Computed values

anatase-type ZrO<sub>2</sub>, compare: structure
functional: LDA
volume in LDA: 13.90 Å³ per atom
formation energy in LDA: -3.736 eV per atom
experiment: ZrO2 (P21/c): volume = 11.72 Å³/atom (diffraction); ZrO2 (phase not stated): formation enthalpy = -258.2 kcal/mol (298 K)